crystal & symmetry & functional & luminescence energy of divalent manganese [eV] \\
\hline
trigonal MgGeTeO₆ & P3̄1c & a hybrid's calculation of manganese's light (HSE06 ΔSCF on r2SCAN+U's structure, scaled to measurement) & 2.107 \\
petedunnite (CaZnSi₂O₆) & C2/c & a hybrid's calculation of manganese's light (HSE06 ΔSCF on r2SCAN+U's structure, scaled to measurement) & 1.82 \\
triclinic Ca₂Bi₂O₅ & P1̄ & a hybrid's calculation of manganese's light (HSE06 ΔSCF on r2SCAN+U's structure, scaled to measurement) & 1.729 \\
trigonal CaSiTeO₆ & P312 & a hybrid's calculation of manganese's light (HSE06 ΔSCF on r2SCAN+U's structure, scaled to measurement) & 2.479 \\
La2MgGeO6 & R-3 & a hybrid's calculation of manganese's light (HSE06 ΔSCF on r2SCAN+U's structure, scaled to measurement) & 1.603 \\
tetragonal K₂ZnCl₂F₂ & I4/mmm & a hybrid's calculation of manganese's light (HSE06 ΔSCF on r2SCAN+U's structure, scaled to measurement) & 2.213 \\
KMg4(PO4)3 & Pnnm & a hybrid's calculation of manganese's light (HSE06 ΔSCF on r2SCAN+U's structure, scaled to measurement) & 2.007 \\
tetragonal Ca₂AlO₃Cl & P4/nmm & a hybrid's calculation of manganese's light (HSE06 ΔSCF on r2SCAN+U's structure, scaled to measurement) & 1.704 \\